Calculations on Ga<sub>2</sub>NAs (P-4m2, no. 115) with PBEsol yield a volume per atom of 16.3 A^3/atom. With PBEsol, we obtain for MgPd<sub>5</sub> (Cmmm, no. 65) (P = 3 GPa) a volume per atom of 14.5 A^3/atom. With EAM (force field), we obtain for Ti<sub>2</sub>AgAl<sub>3</sub> (R-3m, no. 166) (remark: doubtful: it relaxed to a cell whose proportions differ from the given one's by over 8%) a volume per atom of 17.6 A^3/atom. Calculations on VWAuPt (Pmmm, no. 47) with revTPSS yield a volume per atom of 14.9 A^3/atom. Experimentally, NbS (P63/mmc) has a volume of 15.42 Å³/atom (diffraction). Calculations on NiAs-type NbS (P6<sub>3</sub>/mmc, no. 194) (atoms initially in the NiAs-type arrangement) with GAM yield a volume per atom of 15.3 A^3/atom. With r2SCAN, we obtain for Ti<sub>6</sub>Mn<sub>4</sub>CoPd (I4/mmm, no. 139) a volume per atom of 13.4 A^3/atom. With r2SCAN, we obtain for Ta<sub>5</sub>W (C2/m, no. 12) a volume per atom of 17.6 A^3/atom. Calculations on Si<sub>2</sub>SnGe (Cc, no. 9) ([001] axis strained uniaxially by +2%) with SevenNet-0 (machine-learned potential) yield a volume per atom of 24.6 A^3/atom. Calculations on La<sub>2</sub>Pd<sub>2</sub>Si (Immm, no. 71) with r2SCAN yield a volume per atom of 22.3 A^3/atom. Calculations on Na<sub>2</sub>AlGaS<sub>4</sub> (I-4, no. 82) with MS-PBEl yield a volume per atom of 23.4 A^3/atom. Calculations on BaO (P6<sub>3</sub>mc, no. 186) with rVV10 yield a volume per atom of 24.7 A^3/atom. With MACE-MPA-0 (machine-learned potential), we obtain for ZrRhPdAu (Pmmm, no. 47) a volume per atom of 16.6 A^3/atom.